- cubic sodium hexafluoroplatinate (space group Fm-3m, cubic): r2SCAN average volume per atom 13.3 Å^3/atom
- HfIn3N4 (space group Pm-3m): r2SCAN average volume per atom 12.8 Å^3/atom
- orthorhombic Sr3Ga2SnSi (space group Imm2, orthorhombic): r²SCAN+rVV10+SOC average volume per atom 28.5 Å^3/atom
- rhombohedral BaIn2PbCl6 (space group R3, rhombohedral): PBEsol average volume per atom 34.0 Å^3/atom
- orthorhombic TiNiB4 (space group Cmmm, orthorhombic): PET-OMat-S (machine-learned potential) average volume per atom 8.3 Å^3/atom
- Bi2O2Se (space group I4/mmm), +0.5% uniaxial strain along [001]: r2SCAN average volume per atom 18.7 Å^3/atom; vs expt.: unstrained Bi2O2Se (I4/mmm): volume 18.49 Å³/atom (diffraction)
- orthorhombic CrIr (space group Pmma, orthorhombic): AM05 average volume per atom 12.6 Å^3/atom
- RbBa2AgBr6 (space group R3): PBEsol average volume per atom 38.1 Å^3/atom
- orthorhombic Sn5Ge4Si (space group Imm2, orthorhombic): SG4 average volume per atom 27.9 Å^3/atom
- orthorhombic HfAu4Zn (space group Cmmm, orthorhombic): PBEsol average volume per atom 17.1 Å^3/atom
- tetragonal Zr6WPt (space group I4/mmm, tetragonal): optPBE-vdW average volume per atom 20.9 Å^3/atom
- hexagonal AgCu2Sn2 (space group P-6m2, hexagonal): LDA average volume per atom 18.6 Å^3/atom
- tetragonal Rb2AuH5 (space group I4mm, tetragonal), +3.6% biaxial strain parallel to (001): HSE06 average volume per atom 21.1 Å^3/atom
- rhombohedral BaZn3Si (space group R3m, rhombohedral): PET-MAD-S 1.6 (machine-learned potential) average volume per atom 22.7 Å^3/atom
- tetragonal ZrTa2CN2 (space group I4mm, tetragonal): r2SCAN average volume per atom 11.3 Å^3/atom
- cubic SrAg5 (space group F-43m, cubic), at 0.5 GPa: PBEsol average volume per atom 19.9 Å^3/atom; vs expt.: SrAg5 (P6/mmm) at ambient pressure: volume 21.29 Å³/atom (diffraction)
- rhombohedral CdAt2 (space group R-3m, rhombohedral), at 2 GPa: PET-MAD-S 1.6+D3(BJ) (machine-learned potential) average volume per atom 34.7 Å^3/atom
- orthorhombic TiPt2 (space group Cmcm, orthorhombic): r2SCAN average volume per atom 15.4 Å^3/atom
- hexagonal Ti2Ga (space group P63/mmc, hexagonal): r2SCAN average volume per atom 16.0 Å^3/atom; vs expt.: volume 16.15 Å³/atom (diffraction)
- SiP (space group P-3m1), -1% biaxial strain in the (0001) plane: PET-OMat-S+D3(BJ) (machine-learned potential) average volume per atom 19.1 Å^3/atom; vs expt.: unstrained SiP (Cmc21): volume 20.64 Å³/atom (293 K, diffraction)
- Rb3TaSeTe3 (space group R3m): r2SCAN average volume per atom 42.2 Å^3/atom
- trigonal La2AgIn3 (space group P3m1, trigonal): r2SCAN average volume per atom 27.9 Å^3/atom
- Sc3Rh3Fe2CoCd3 (space group Imm2): HSE06 (remark: doubtful: it relaxed to a cell whose proportions differ from the given one's by over 8%) average volume per atom 16.7 Å^3/atom
- CuAl2-type Ta2Ni, -2% biaxial strain parallel to (100): r²SCAN+SOC average volume per atom 15.1 Å^3/atom; vs expt.: unstrained Ta2Ni (I4/mcm): volume 15.55 Å³/atom (diffraction)
- monoclinic Li2AlGaI8 (space group C2, monoclinic), -0.75% uniaxial deformation along [001]: r2SCAN average volume per atom 41.1 Å^3/atom
- tetragonal Fr5CuO2Po (space group P4/mmm, tetragonal): optPBE-vdW average volume per atom 41.7 Å^3/atom
- hexagonal PtAg (space group P-6m2, hexagonal): TPSS average volume per atom 16.0 Å^3/atom
- trigonal NiAuPb2 (space group P-3m1, trigonal): vdW-DF2 average volume per atom 26.0 Å^3/atom
- ZrTa3Al2 (space group Fmm2): r2SCAN average volume per atom 17.9 Å^3/atom
- trigonal PbSiCSn (space group P3m1, trigonal): HSE06 average volume per atom 22.0 Å^3/atom
- orthorhombic W2IrNi (space group Pmm2, orthorhombic), +1.5% uniaxial deformation along [100]: PET-OMat-S (machine-learned potential) average volume per atom 14.5 Å^3/atom
- γ-titanium aluminide (space group P4/mmm, tetragonal): r2SCAN average volume per atom 16.0 Å^3/atom